Calculated properties

r²SCAN run on B35 iron monogermanide, +3.6% shear deformation between [0001] and [1-100] finished: net spin moment = 1.00 μ_B/atom [expt.: unstrained FeGe (cubic B20, P213): saturation moment per atom = 0.5 μB]
GGA-PBEsol run on FeAu2SiS4, nanosheet finished: net spin moment = 0.50 μ_B/atom